DFT results

LiYF4 (I41/a), temperature: 300, grain: 20
functional: Boltzmann equation in PET-MAD, on a structure that the potential relaxed and DFT didn't
relative coherence contribution to the lattice thermal conductivity at 300 K (BTE, machine-learned potential): 10.00 %
relative contribution of four-phonon processes to the scattering of heat-carrying modes at 300 K, from the Boltzmann transport equation with a machine-learned potential: 7.0 %
cutoff MFP giving half of the total lattice thermal conductivity at 300 K by the BTE with a machine-learned force field: 23.5 nm
κL along a at 300 K (MLIP, BTE): 4.92 W/(m K)
BTE-calculated LTC along the b axis at 300 K using a machine-learning force field (MLFF): 4.92 W/(m K)
lattice thermal conductivity along the c axis at 300 K (BTE, MLIP): 6.30 W/(m K)
expt.: thermal conductivity 7.2 W/(m K) (single crystal, in the basal plane), thermal conductivity 5.8 W/(m K) (single crystal, along c)

AgCuB2Se4 (I-4), temperature: 300
functional: Boltzmann equation in PET-MAD, on a structure that the potential relaxed and DFT didn't
relative coherence contribution to the lattice thermal conductivity at 300 K (BTE, machine-learned potential): 9.72 %
relative contribution of four-phonon processes to the scattering of heat-carrying modes at 300 K, from the Boltzmann transport equation with a machine-learned potential: 9.9 %
cutoff MFP giving half of the total lattice thermal conductivity at 300 K by the BTE with a machine-learned force field: 18.6 nm
κL along a at 300 K (MLIP, BTE): 1.93 W/(m K)
BTE-calculated LTC along the b axis at 300 K using a machine-learning force field (MLFF): 1.93 W/(m K)
lattice thermal conductivity along the c axis at 300 K (BTE, MLIP): 1.97 W/(m K)

KNaNi2O4 (P1), temperature: 300
functional: Boltzmann equation in PET-OMat, on a structure that the potential relaxed and DFT didn't
relative coherence contribution to the lattice thermal conductivity at 300 K (BTE, machine-learned potential): 38.00 %
relative contribution of four-phonon processes to the scattering of heat-carrying modes at 300 K, from the Boltzmann transport equation with a machine-learned potential: 16.0 %
cutoff MFP giving half of the total lattice thermal conductivity at 300 K by the BTE with a machine-learned force field: 3.6 nm
κL along a at 300 K (MLIP, BTE): 0.82 W/(m K)
BTE-calculated LTC along the b axis at 300 K using a machine-learning force field (MLFF): 0.99 W/(m K)
lattice thermal conductivity along the c axis at 300 K (BTE, MLIP): 3.67 W/(m K)

rutile tin dioxide, temperature: 300
functional: Boltzmann equation in PET-MAD, on a structure that the potential relaxed and DFT didn't
relative coherence contribution to the lattice thermal conductivity at 300 K (BTE, machine-learned potential): 0.38 %
relative contribution of four-phonon processes to the scattering of heat-carrying modes at 300 K, from the Boltzmann transport equation with a machine-learned potential: 4.7 %
cutoff MFP giving half of the total lattice thermal conductivity at 300 K by the BTE with a machine-learned force field: 66.8 nm
κL along a at 300 K (MLIP, BTE): 37.42 W/(m K)
BTE-calculated LTC along the b axis at 300 K using a machine-learning force field (MLFF): 37.42 W/(m K)
lattice thermal conductivity along the c axis at 300 K (BTE, MLIP): 59.20 W/(m K)
expt.: thermal conductivity 55 W/(m K) (rutile, in the basal plane), thermal conductivity 51.4 W/(m K) (tetragonal, single crystal, along c, 298 K, laser flash)

Hf2TaO2N3 (Cmcm), temperature: 300, grain: 20
functional: Boltzmann equation in PET-MAD, on a structure that the potential relaxed and DFT didn't
relative coherence contribution to the lattice thermal conductivity at 300 K (BTE, machine-learned potential): 4.54 %
relative contribution of four-phonon processes to the scattering of heat-carrying modes at 300 K, from the Boltzmann transport equation with a machine-learned potential: 9.0 %
cutoff MFP giving half of the total lattice thermal conductivity at 300 K by the BTE with a machine-learned force field: 40.9 nm
κL along a at 300 K (MLIP, BTE): 13.64 W/(m K)
BTE-calculated LTC along the b axis at 300 K using a machine-learning force field (MLFF): 7.31 W/(m K)
lattice thermal conductivity along the c axis at 300 K (BTE, MLIP): 10.42 W/(m K)

BaAs2O6 (C2/c), temperature: 300
functional: Boltzmann equation in PET-MAD, on a structure that the potential relaxed and DFT didn't
relative coherence contribution to the lattice thermal conductivity at 300 K (BTE, machine-learned potential): 15.00 %
relative contribution of four-phonon processes to the scattering of heat-carrying modes at 300 K, from the Boltzmann transport equation with a machine-learned potential: 5.0 %
cutoff MFP giving half of the total lattice thermal conductivity at 300 K by the BTE with a machine-learned force field: 6.9 nm
κL along a at 300 K (MLIP, BTE): 1.71 W/(m K)
BTE-calculated LTC along the b axis at 300 K using a machine-learning force field (MLFF): 2.52 W/(m K)
lattice thermal conductivity along the c axis at 300 K (BTE, MLIP): 1.44 W/(m K)

Be2GeO4 (R-3), temperature: 300
functional: Boltzmann equation in PET-MAD, on a structure that the potential relaxed and DFT didn't
relative coherence contribution to the lattice thermal conductivity at 300 K (BTE, machine-learned potential): 1.78 %
relative contribution of four-phonon processes to the scattering of heat-carrying modes at 300 K, from the Boltzmann transport equation with a machine-learned potential: 2.9 %
cutoff MFP giving half of the total lattice thermal conductivity at 300 K by the BTE with a machine-learned force field: 237.4 nm
κL along a at 300 K (MLIP, BTE): 25.86 W/(m K)
BTE-calculated LTC along the b axis at 300 K using a machine-learning force field (MLFF): 25.86 W/(m K)
lattice thermal conductivity along the c axis at 300 K (BTE, MLIP): 39.77 W/(m K)

Pb2GeTa4O13 (P1), temperature: 300
functional: Boltzmann equation in PET-MAD, on a structure that the potential relaxed and DFT didn't
relative coherence contribution to the lattice thermal conductivity at 300 K (BTE, machine-learned potential): 31.60 %
relative contribution of four-phonon processes to the scattering of heat-carrying modes at 300 K, from the Boltzmann transport equation with a machine-learned potential: 9.2 %
cutoff MFP giving half of the total lattice thermal conductivity at 300 K by the BTE with a machine-learned force field: 3.4 nm
κL along a at 300 K (MLIP, BTE): 1.43 W/(m K)
BTE-calculated LTC along the b axis at 300 K using a machine-learning force field (MLFF): 1.73 W/(m K)
lattice thermal conductivity along the c axis at 300 K (BTE, MLIP): 1.51 W/(m K)

KNaLiP (R3m), temperature: 300
functional: Boltzmann equation in PET-MAD, on a structure that the potential relaxed and DFT didn't
relative coherence contribution to the lattice thermal conductivity at 300 K (BTE, machine-learned potential): 6.42 %
relative contribution of four-phonon processes to the scattering of heat-carrying modes at 300 K, from the Boltzmann transport equation with a machine-learned potential: 27.8 %
cutoff MFP giving half of the total lattice thermal conductivity at 300 K by the BTE with a machine-learned force field: 15.5 nm
κL along a at 300 K (MLIP, BTE): 2.13 W/(m K)
BTE-calculated LTC along the b axis at 300 K using a machine-learning force field (MLFF): 2.13 W/(m K)
lattice thermal conductivity along the c axis at 300 K (BTE, MLIP): 1.11 W/(m K)

vanadium dioxide (Pnma), temperature: 300
functional: Boltzmann equation in PET-OMat, on a structure that the potential relaxed and DFT didn't
relative coherence contribution to the lattice thermal conductivity at 300 K (BTE, machine-learned potential): 3.98 %
relative contribution of four-phonon processes to the scattering of heat-carrying modes at 300 K, from the Boltzmann transport equation with a machine-learned potential: 5.0 %
cutoff MFP giving half of the total lattice thermal conductivity at 300 K by the BTE with a machine-learned force field: 36.6 nm
κL along a at 300 K (MLIP, BTE): 8.00 W/(m K)
BTE-calculated LTC along the b axis at 300 K using a machine-learning force field (MLFF): 9.25 W/(m K)
lattice thermal conductivity along the c axis at 300 K (BTE, MLIP): 15.62 W/(m K)
expt.: VO2 (P21/c): thermal conductivity 3.5 W/(m K) (polycrystal, 99% dense, 295 K, laser flash)

BeGeN2 (I-42d), temperature: 300
functional: Boltzmann equation in PET-MAD, on a structure that the potential relaxed and DFT didn't
relative coherence contribution to the lattice thermal conductivity at 300 K (BTE, machine-learned potential): 0.32 %
relative contribution of four-phonon processes to the scattering of heat-carrying modes at 300 K, from the Boltzmann transport equation with a machine-learned potential: 1.2 %
cutoff MFP giving half of the total lattice thermal conductivity at 300 K by the BTE with a machine-learned force field: 250.2 nm
κL along a at 300 K (MLIP, BTE): 75.91 W/(m K)
BTE-calculated LTC along the b axis at 300 K using a machine-learning force field (MLFF): 75.91 W/(m K)
lattice thermal conductivity along the c axis at 300 K (BTE, MLIP): 84.33 W/(m K)

Cs2MgBr2Cl2 (I4/mmm), temperature: 300
functional: Boltzmann equation in PET-MAD, on a structure that the potential relaxed and DFT didn't
relative coherence contribution to the lattice thermal conductivity at 300 K (BTE, machine-learned potential): 11.93 %
relative contribution of four-phonon processes to the scattering of heat-carrying modes at 300 K, from the Boltzmann transport equation with a machine-learned potential: 12.8 %
cutoff MFP giving half of the total lattice thermal conductivity at 300 K by the BTE with a machine-learned force field: 9.8 nm
κL along a at 300 K (MLIP, BTE): 1.29 W/(m K)
BTE-calculated LTC along the b axis at 300 K using a machine-learning force field (MLFF): 1.29 W/(m K)
lattice thermal conductivity along the c axis at 300 K (BTE, MLIP): 0.46 W/(m K)